Calculated properties

Zr5Pb3 in P6_3/mcm, No. 193
functional: r2SCAN+rVV10
volume per atom: 23.4 Å3/atom
lab value: volume = 23.04 Å³/atom (diffraction)

sapphire (aluminium oxide)
functional: r2SCANh
volume per atom: 8.4 Å3/atom
lab value: volume = 8.48 Å³/atom (diffraction)

Zr5Sn3 in P63/mcm
functional: PBE
volume per atom: 22.9 Å3/atom

trigonal magnesium bismuthide
functional: SCAN
volume per atom: 27.6 Å3/atom

Co3Sn2S2 in R-3m
functional: MS2
volume per atom: 15.5 Å3/atom
lab value: volume = 15.54 Å³/atom (diffraction)

skutterudite rhodium triantimonide
functional: r2SCANh
volume per atom: 24.9 Å3/atom
lab value: volume = 24.59 Å³/atom (diffraction)

Ba6BiB3S12 in P2_1/c, No. 14
functional: PBE
volume per atom: 26.4 Å3/atom
lab value: volume = 25.68 Å³/atom (293 K, diffraction)

CsGdCdSe3 in Cmcm, No. 63
functional: BLYP
volume per atom: 36.0 Å3/atom
lab value: volume = 31.48 Å³/atom (153 K, diffraction)

spinel mercury chromium selenide
functional: optB86b-vdW
volume per atom: 22.6 Å3/atom

ErPt3 in Pm-3m, No. 221
functional: OFR2
volume per atom: 16.6 Å3/atom
lab value: volume = 16.63 Å³/atom (diffraction)

cubic boron antimonide
functional: r2SCAN+rVV10
volume per atom: 17.9 Å3/atom

cryolite (trisodium hexafluoroaluminate)
functional: vdW-DF2
volume per atom: 12.2 Å3/atom
lab value: volume = 11.79 Å³/atom (295 K, diffraction)

hemimorphite (Zn4Si2O7(OH)2·H2O)
functional: PBE0
volume per atom: 11.6 Å3/atom
lab value: volume = 11.46 Å³/atom (70 K, diffraction)

Gd4GaSbS9 in Aea2, No. 41
functional: PBE0
volume per atom: 22.6 Å3/atom
lab value: volume = 22.16 Å³/atom (293 K, diffraction)

YAu3 in Pmmn, No. 59
functional: HSE06+D3
volume per atom: 18.7 Å3/atom

Sm4GaSbS9 in Aea2, No. 41
functional: r2SCAN+D3
volume per atom: 22.6 Å3/atom
lab value: volume = 22.52 Å³/atom (293 K, diffraction)

Li2In2GeSe6 in Cc
functional: PBEsol
volume per atom: 25.4 Å3/atom
lab value: volume = 25.68 Å³/atom (296 K, diffraction)

hexagonal tantalum diboride
functional: revTPSS
volume per atom: 9.0 Å3/atom
lab value: volume = 8.81 Å³/atom (diffraction)

sodalite-type Ca4Al6WO16 in I-43m, No. 217
functional: vdW-DF-cx
volume per atom: 15.3 Å3/atom
lab value: volume = 14.85 Å³/atom (diffraction)

stephanite (Ag5SbS4)
functional: BEEF-vdW
volume per atom: 22.9 Å3/atom
lab value: volume = 21.06 Å³/atom (diffraction)

rock salt cobalt monoxide in Fm-3m, No. 225
functional: r2SCAN+D3
remark: D3 may have made this false
volume per atom: 9.6 Å3/atom
lab value: volume = 9.68 Å³/atom (diffraction)

cubic titanium tetrabromide
functional: revPBE+D3
volume per atom: 33.4 Å3/atom
lab value: volume = 35.67 Å³/atom (diffraction)

PbFeO(BO3) in Pnma, No. 62
functional: r2SCAN+rVV10
volume per atom: 12.3 Å3/atom
lab value: volume = 12.39 Å³/atom (293 K, diffraction)

K2Hg3Sn2S8 in Aea2, No. 41
functional: r2SCAN+rVV10
volume per atom: 27.1 Å3/atom
lab value: volume = 27.20 Å³/atom (293 K, diffraction)

La4FeSb2S10 in Pbcm, No. 57
functional: HSEsol
volume per atom: 21.9 Å3/atom
lab value: volume = 22.43 Å³/atom (293 K, diffraction)

Fe2P-type dinickel phosphide
functional: optB86b-vdW
volume per atom: 11.0 Å3/atom
lab value: volume = 11.17 Å³/atom (diffraction)

YGG (yttrium gallium garnet)
functional: vdW-DF3-opt2
volume per atom: 11.7 Å3/atom
lab value: volume = 11.55 Å³/atom (diffraction)

LaOs4Sb12 in Im-3
functional: r²SCAN
volume per atom: 24.2 Å3/atom

Na3Sn2ClF6 in R-3c
functional: PBE
volume per atom: 18.5 Å3/atom

orpiment (diarsenic trisulfide) in P2_1/c, No. 14
functional: HSE06
remark: it relaxed far from the starting structure
volume per atom: 28.9 Å3/atom
lab value: volume = 23.38 Å³/atom (diffraction)

KV4O10 in Cmcm, No. 63
functional: vdW-DF-cx
volume per atom: 13.1 Å3/atom
lab value: volume = 13.26 Å³/atom (diffraction)

B1 praseodymium arsenide
functional: PBE0
volume per atom: 28.1 Å3/atom
lab value: volume = 26.96 Å³/atom (diffraction)